ilmenite-type NaNbO3 (space group R-3), (10-11) surface, 13.3 Å film by GGA-PBEsol -> ionization energy 6.53 eV
WN (space group P63mc), Ti substituting for W, 12.5% Ti by GGA-PBEsol -> DOS within ~0.4 eV of EF 0.643 states/eV per atom
ordered Al₀.₃₇₅In₀.₃₇₅Ga₀.₂₅P₀.₂₅As₀.₇₅ (space group Pm) by r²SCAN -> effective mass of electrons 0.10 m_e
ZrSiO (space group P4/nmm), neutral Si vacancy, 24-atom cell by r²SCAN -> mean radial displacement of the defect's first coordination shell (positive outward) -0.162 Å, greatest distance moved by any host atom 0.162 Å
(111) antifluorite sodium oxide surface, 9.6 Å thick film by DFT-LDA (remark: doubtful: it includes the strain energy of another functional's geometry) -> surface energy γ 0.48 J/m2
W₂Ta₂CN₃ (space group Cmm2), W_Ta (q = 0) center, 32-atom supercell, referenced to the pure elements by DFT-LDA -> formation energy E_f 1.75 eV
(110) zincblende aluminum antimonide surface, 8.7 Å thick film by GGA-PBEsol -> ionization energy 4.89 eV; vs experiment: ionisation energy 5.22 eV ((110) face)
AlAgCs₂Cl₆ (space group Fm3̄m), Ge_Al center, 1 of 4 replaced by GGA-PBEsol -> ΔE_sub 2.85 eV
(001) orthorhombic perovskite scandium aluminate surface, 9.9 Å thick film by GGA-PBE -> calculated energy band gap 3.51 eV
(101̄0) wurtzite aluminum nitride surface (space group P6₃mc), 10.8 Å thick film by GGA-PBEsol -> ionization energy 5.79 eV; vs experiment: AlN (P63mc): ionisation energy 9.5 eV (air-exposed epitaxial film, unchanged after sputter and anneal, synchrotron ARUPS)
(010) BaPI surface (space group Cc), 5.1 Å thick film by GGA-PBE (remark: doubtful: the cells may differ in a second way, such as a distortion that only some of them made, so their differences needn't come from the stated change) -> surface energy γ 0.01 J/m2
ZnCdGeSiO6 (space group R3), Cu substituting for Cd, 1 in 4 by PET-OMat-S (machine-learned potential) -> ΔE_sub 1.57 eV
sulvanite-type copper tantalum sulfide, Ni_Cu center, 1 of 12 replaced by AM05 (remark: doubtful: it includes the strain energy of another functional's geometry) -> ΔE_sub 0.38 eV
SnHfS₂Se₂ (space group P3m1), F_S center (next to 3 Hf), 1 of 8 replaced by r2SCAN+rVV10 (remark: doubtful) -> net μ_spin per cell 0.250 μB, highest spin magnetic moment among all atomic sites 0.024 μB
TiSi (titanium monosilicide) (space group Cmmm), Va_Ti (q = 0) center, 32-atom cell, Si-rich growth conditions by PET-OMat-S (machine-learned potential) -> formation energy E_f 0.40 eV
WNbS₃Se (space group P3m1), Va_Nb (q = 0) center, calculated in a cell of 24 atoms by GFN1-xTB (tight binding) -> DOS within ~0.4 eV of EF 0.532 states/eV per atom
(112̄0) Pb₂RbAsBr₂ surface (space group P6̄m2), 8.6 Å thick film by GGA-PBEsol -> ionization energy 4.02 eV
ordered AlP₀.₄As₀.₆ (space group I4̄m2) by GGA-PBEsol (remark: without LO-TO splitting) -> highest optical phonon frequency at Γ 440 1/cm
ordered Sr₀.₅Ca₀.₅Mo₀.₅W₀.₅O₄ (space group I4̄) by SevenNet-l3i5 (machine-learned potential) -> Debye temperature derived from elastic moduli 316.4 K
(100) Sn₂Pb₂Au surface (space group Aea2), 13.9 Å thick film by GGA-PBE -> average nearest-neighbor distance 2.879 Å, geometric slab thickness excluding atomic radii 12.81 Å, minimum nearest-neighbour distance 2.733 Å
TiMo2 (space group P21/m), (010) surface, 11.0 Å film by GGA-PBE (remark: doubtful: it includes the strain energy of another functional's geometry) -> surface energy γ 2.55 J/m2
MgSc2Ga2 (space group P4/mbm), (100) surface, 14.5 Å film by r²SCAN (remark: doubtful: it includes the strain energy of another functional's geometry) -> surface energy γ 1.56 J/m2
Zr₂HfSe₆ (space group R3̄), two-dimensional structure, 1L nanosheet by PBE0@PBE -> ionization energy 6.28 eV
(010) MnVB₂ surface (space group Amm2), 9.0 Å thick film by GGA-PBE (remark: doubtful) -> calculated energy band gap 0.00 eV